Calculated properties

Q: What does DFT (PBEsol) give for Sn2GePb5 (space group Pmm2)?
A: The lattice constant a is 4.650 Å, the lattice constant b is 9.413 Å, the lattice constant c is 6.710 Å, the density is 7.611 g/cm³, the mean distance to the nearest neighbour is 2.819 Å and the shortest distance from Sn to its first shell of neighbours is 2.726 Å.

Q: What does DFT (PBEsol) give for trigonal WHf2SiO8 (space group P3m1)?
A: The lattice constant a is 5.900 Å, the lattice constant c is 10.14 Å, the density is 3.787 g/cm³, the mean distance to the nearest neighbour is 1.777 Å, the shortest distance from W to its first shell of neighbours is 1.854 Å and the longest distance from W to its first shell of neighbours is 1.875 Å.

Measurements on BiFeO3 (R3c) at ambient pressure find a density of 8.37 g/cm³. Measurements on BiFeO3 (rhombohedral, R3c) at ambient pressure find a = 5.563, c = 13.829 Å (ceramic, X-ray diffraction).
Q: What does DFT (PBE) give for rhombohedral bismuth ferrite (at 3 GPa)?
A: The lattice constant a is 5.594 Å, the lattice constant c is 13.80 Å, the density is 8.337 g/cm³, the mean distance to the nearest neighbour is 2.031 Å, the shortest distance from Fe to its first shell of neighbours is 1.960 Å and the longest distance from Fe to its first shell of neighbours is 2.130 Å.

Q: What does PBE+D3(BJ) give for trigonal HfSeS (space group P-3m1) (-3% biaxial strain in the (0001) plane)?
A: The lattice constant a is 3.547 Å, the lattice constant c is 23.96 Å, the density is 7.365 g/cm³, the mean distance to the nearest neighbour is 2.580 Å, the shortest distance from S to its first shell of neighbours is 2.524 Å and the longest distance from S to its first shell of neighbours is 2.527 Å.

Task: estimate the DFT (PBE) result for MnFe7 (space group P2/m).
Answer: lattice constant a 2.451 Å, lattice constant b 4.019 Å, lattice constant c 9.320 Å, density 8.093 g/cm³, mean distance to the nearest neighbour 2.442 Å and β of the conventional cell 94.97 °

In the lab, unstrained GeO2 (P42/mnm) shows a = 4.396 Å (298 K, X-ray powder diffraction). In the lab, unstrained GeO2 (α, tetragonal, P42/mnm) shows a density of 6.239 g/cm³ (293 K).
Task: estimate the DFT (PBE) result for rutile GeO2 (space group P42/mnm) (-3% uniaxial strain along [001]).
Answer: lattice constant a 4.519 Å, lattice constant c 2.807 Å, density 6.061 g/cm³, mean distance to the nearest neighbour 1.865 Å, shortest distance from Ge to its first shell of neighbours 1.865 Å and longest distance from Ge to its first shell of neighbours 1.967 Å

Task: estimate the DFT (PBEsol) result for tetragonal MnFePd3Ni3 (space group P-4m2).
Answer: lattice constant a 3.679 Å, lattice constant c 7.404 Å, density 10.04 g/cm³, mean distance to the nearest neighbour 2.547 Å, shortest distance from Pd to its first shell of neighbours 2.542 Å and longest distance from Pd to its first shell of neighbours 2.699 Å

Experiment gives BiPd (Cmc21) a = 8.707, b = 7.203, c = 10.662 Å (diffraction, on the paper's own axes). Experiment gives unstrained BiPd (sobolevskite, P63/mmc) a density of 11.88 g/cm³ (X-ray density).
Task: estimate the DFT (PBE) result for orthorhombic BiPd (space group Cmc2_1) (+0.5% uniaxial strain along [100]).
Answer: lattice constant a 8.968 Å, lattice constant b 7.304 Å, lattice constant c 10.75 Å, density 11.91 g/cm³, mean distance to the nearest neighbour 2.902 Å and shortest distance from Bi to its first shell of neighbours 2.887 Å

Q: What does rev-vdW-DF2 give for trigonal ordered WS0.75Se0.75Te0.5 (space group P3m1)?
A: The lattice constant a is 3.305 Å, the lattice constant c is 26.25 Å, the density is 8.854 g/cm³ and the mean distance to the nearest neighbour is 2.530 Å.

Q: What does DFT (PBEsol) give for InAlP2 (space group P3m1) (+2% biaxial strain in the (11-20) plane)?
A: The lattice constant a is 4.046 Å, the lattice constant c is 6.718 Å, the density is 3.613 g/cm³, the mean distance to the nearest neighbour is 2.434 Å, the shortest distance from Al to its first shell of neighbours is 2.396 Å and the longest distance from Al to its first shell of neighbours is 2.453 Å.

Q: What does DFT (PBEsol) give for orthorhombic Pb3ZrTi2O9 (space group Pmm2) (-1% biaxial strain in the (001) plane)?
A: The lattice constant a is 3.918 Å, the lattice constant b is 11.65 Å, the lattice constant c is 4.387 Å, the density is 7.899 g/cm³, the mean distance to the nearest neighbour is 2.011 Å and the shortest distance from Ti to its first shell of neighbours is 1.752 Å.

Experiment gives Ba2Mn2Sb2O (P63/mmc) a = 4.71, c = 20.04 Å (diffraction).
Task: estimate the DFT (PBEsol) result for Ba2Mn2Sb2O (space group P63/mmc).
Answer: lattice constant a 4.645 Å, lattice constant c 19.65 Å, density 5.826 g/cm³, mean distance to the nearest neighbour 2.522 Å, shortest distance from Ba to its first shell of neighbours 2.682 Å and longest distance from Ba to its first shell of neighbours 3.497 Å

Measurements on Ta2O5 (L (β), orthorhombic, P21212) find a density of 8.31 g/cm³ (11-fold superstructure cell, X-ray density).
Q: What does DFT (PBEsol) give for monoclinic tantalum pentoxide (Ta2O5) (space group C2/m)?
A: The lattice constant a is 8.560 Å, the lattice constant b is 6.725 Å, the lattice constant c is 5.796 Å, the density is 5.847 g/cm³, the mean distance to the nearest neighbour is 1.878 Å and the β of the conventional cell is 131.2 °.

Q: What does DFT (PBE) give for orthorhombic ordered SrHf0.5Ti0.5O3 (space group Amm2)?
A: The lattice constant a is 8.011 Å, the lattice constant b is 5.784 Å, the lattice constant c is 5.846 Å, the density is 6.101 g/cm³ and the mean distance to the nearest neighbour is 2.086 Å.

Task: estimate the DFT (PBEsol) result for tetragonal TaVS5 (space group I4mm) (at 3 GPa).
Answer: lattice constant a 6.234 Å, lattice constant c 10.53 Å, density 3.183 g/cm³, mean distance to the nearest neighbour 2.174 Å, shortest distance from V to its first shell of neighbours 2.111 Å and longest distance from V to its first shell of neighbours 2.197 Å

Q: What does DFT (PBE) give for trigonal CoNi2Si6 (space group P-3m1) (+0.75% biaxial strain in the (0001) plane)?
A: The lattice constant a is 3.849 Å, the lattice constant c is 9.300 Å, the density is 4.799 g/cm³, the mean distance to the nearest neighbour is 2.322 Å, the shortest distance from Co to its first shell of neighbours is 2.285 Å and the longest distance from Co to its first shell of neighbours is 2.336 Å.

Task: estimate the PBE+D3(BJ) result for TiSn2S3Se3 (space group P3m1) (-2.25% biaxial strain in the (0001) plane).
Answer: lattice constant a 3.578 Å, lattice constant c 17.86 Å, density 5.187 g/cm³, mean distance to the nearest neighbour 2.558 Å, shortest distance from Sn to its first shell of neighbours 2.562 Å and longest distance from Sn to its first shell of neighbours 2.660 Å

Task: estimate the rVV10 result for hexagonal MnNBr (space group P-6m2) (at 1 GPa) (remark: not the ground state).
Answer: lattice constant a 3.522 Å, lattice constant c 10.26 Å, density 4.484 g/cm³, mean distance to the nearest neighbour 2.125 Å, shortest distance from Mn to its first shell of neighbours 2.135 Å and longest distance from Mn to its first shell of neighbours 2.671 Å

Q: What does DFT (PBEsol) give for SnSiS2Se2 (space group C2) (+4.5% biaxial strain in the (001) plane)?
A: The lattice constant a is 8.525 Å, the lattice constant b is 9.873 Å, the lattice constant c is 5.708 Å, the density is 3.664 g/cm³, the mean distance to the nearest neighbour is 2.241 Å and the shortest distance from Sn to its first shell of neighbours is 2.456 Å.

Task: estimate the PBE+D3(BJ) result for WMoS2Se2 (space group P3m1).
Answer: lattice constant a 3.212 Å, lattice constant c 12.43 Å, density 7.503 g/cm³, mean distance to the nearest neighbour 2.448 Å, shortest distance from Se to its first shell of neighbours 2.521 Å and longest distance from Se to its first shell of neighbours 2.529 Å

In the lab, LiI (Fm-3m) at ambient pressure shows a density of 4.08 g/cm³ (298 K, Eu-activated). In the lab, LiI (rock salt, Fm-3m) at ambient pressure shows a = 6 Å (X-ray diffraction).
Task: estimate the r2SCAN meta-GGA result for cubic lithium iodide (LiI) (space group Fm-3m) (at 3 GPa).
Answer: lattice constant a 5.783 Å, density 4.596 g/cm³, mean distance to the nearest neighbour 2.892 Å, shortest distance from I to its first shell of neighbours 2.892 Å, longest distance from I to its first shell of neighbours 2.892 Å and change in volume -10.21 %

Q: What does r2SCAN meta-GGA give for HfTa2NbO8 (space group Imm2)?
A: The lattice constant a is 6.804 Å, the lattice constant b is 6.939 Å, the lattice constant c is 6.088 Å, the density is 8.796 g/cm³, the mean distance to the nearest neighbour is 2.014 Å and the shortest distance from Ta to its first shell of neighbours is 1.953 Å.

Task: estimate the r2SCAN meta-GGA result for tetragonal ordered Sn0.0625Ge0.0625Si0.875 (space group P-42m).
Answer: lattice constant a 5.521 Å, lattice constant c 11.04 Å, density 2.885 g/cm³, mean distance to the nearest neighbour 2.377 Å, shortest distance from Si to its first shell of neighbours 2.358 Å and longest distance from Si to its first shell of neighbours 2.531 Å

Q: What does DFT (PBEsol) give for HgMg2SeTe2 (space group P3m1) (-1.2% biaxial strain in the (0001) plane)?
A: The lattice constant a is 4.420 Å, the lattice constant c is 10.95 Å, the density is 5.229 g/cm³, the mean distance to the nearest neighbour is 2.682 Å, the shortest distance from Hg to its first shell of neighbours is 2.774 Å and the longest distance from Hg to its first shell of neighbours is 2.795 Å.